DFT results

Experiment gives BN (hexagonal (layered), P63/mmc) a smallest direct gap of 6.42 eV (film, 300 K, photocurrent excitation spectroscopy).
Task: estimate the non-SCC DFTB+LJ (tight binding) result for hexagonal BN in P-6m2.
Answer: theoretical minimum vertical band gap 3.926 eV

Task: estimate the PBEsol result for the (100) surface of Ti2PtPdSi2 in Pmn21 (3.8 Å film).
Answer: VBM depth below vacuum 4.43 eV

Experiment gives MgZn2O3 (alloy, P63mc) a band gap of 3.99 eV (film, optical transmission).
Task: estimate the PBEsol0 result for trigonal MgZn2O3 in P3m1.
Answer: theoretical widest DOS gap near the Fermi level E_F 3.586 eV and theoretical energy gap between occupied and unoccupied states 3.586 eV

Task: estimate the PBE result for the (010) surface plane of orthorhombic TaWSi4 in Cmmm (11.9 Å film).
Answer: DOS near E_F (about ±0.2 eV) 0.401 states/eV per atom

Experiment gives bulk SnSe2 (P-3m1) a smallest direct gap of 1.62 eV (optical measurement).
Q: What does HSE06 give for a nanosheet of CdI2-type SnSe2 (5 layers)?
A: The theoretical minimum vertical band gap is 1.465 eV.

Task: estimate the LDA result for neutral interstitial Mo in 2H-MoSe2 (24-atom cell, Se-rich) (remark: doubtful: it includes the strain energy of another functional's geometry).
Answer: ΔE_f 4.80 eV

Q: What does PW91 give for the (010) surface plane of monoclinic HfVO4 in Pc (14.8 Å film) (remark: doubtful: it includes the strain energy of another functional's geometry)?
A: The specific surface energy is 1.30 J m⁻².

Q: What does MACE-MPA-0 (machine-learned potential) give for the (001) surface plane of monoclinic HfO2 in P2_1/c (5.3 Å film)?
A: The specific surface energy is 0.98 J m⁻².

Q: What does RPBE give for the (110) surface of zinc-blende CdSe in F-43m (12.9 Å film) (remark: doubtful: it includes the strain energy of another functional's geometry)?
A: The specific surface energy is 0.17 J m⁻².

Q: What does WC give for AuNiPdSn in P3m1?
A: The DOS near E_F (about ±0.2 eV) is 0.506 states/eV per atom and the Fermi-surface average of v_F is 4.801 10⁵ m/s.

Q: What does PBE give for SnGe2SiO8 in P2?
A: The formation energy per atom is -1.74 eV per atom.

Task: estimate the PBE result for a neutral Si antisite on the C site in trigonal GeSi4C in P3m1 (24-atom cell, from the pure elements).
Answer: ΔE_f -1.82 eV

Q: What does HSE06 give for the (110) surface plane of zinc-blende CdO (14.2 Å film)?
A: The VBM depth below vacuum is 6.55 eV.

Q: What does PBEsol give for a Ga substitutional on Cd in cubic CdZn3Se4 in P-43m (1 in 4)?
A: The substitution energy is 1.00 eV.

Q: What does PBE give for a film, in (111) orientation, of PtNi3 (about 8 Å thick, with Mn for the outermost Pt)?
A: The net spin moment is 1.01 Bohr magnetons per atom.

Q: What does PBE give for As substituting for C (site 1 of 3) in Ti6C5N in C2/m (1 in 15)?
A: The DOS near E_F (about ±0.4 eV) is 0.225 states/eV per atom.

Q: What does r2SCAN+D3(BJ) give for the neutral vanadium vacancy in zircon-type LuVO4 in I4_1/amd (36-atom cell)?
A: The total magnetic moment per cell is 5 μB and the largest local spin magnetic moment μ_spin is 1.085 μB.

Q: What does r2SCAN+D3(BJ) give for monoclinic ThSe3 in P2_1/m?
A: The volume per atom is 29.1 A^3/atom.

Task: estimate the r2SCAN+rVV10 result for tetragonal Cr2In in I4/mmm (remark: doubtful: it includes the strain energy of another functional's geometry).
Answer: formation energy per atom 0.42 eV per atom

Q: What does r2SCAN0 give for triclinic HfTiGe2O8 in P-1 (remark: doubtful: it includes the strain energy of another functional's geometry)?
A: The ΔE_mix vs. P21/c TiGeO4 and P21/c HfGeO4 is 7.192 meV per atom.

Task: estimate the r²SCAN result for cubic Li4Cl3F in Pm-3m.
Answer: volume per atom 14.9 A^3/atom

Task: estimate the PBEsol result for the (100) surface plane of orthorhombic Cs3BrI2 in Cmmm (9.4 Å film).
Answer: VBM depth below vacuum 4.77 eV

In experiments on ZrNCl (R-3m), the volume is 17.29 Å³/atom (diffraction).
Q: What does rev-vdW-DF2 give for β-ZrNCl?
A: The volume per atom is 17.3 A^3/atom.

Task: estimate the HSE06 result for orthorhombic ScInN2 in Pmmn.
Answer: theoretical electronic band gap 3.01 eV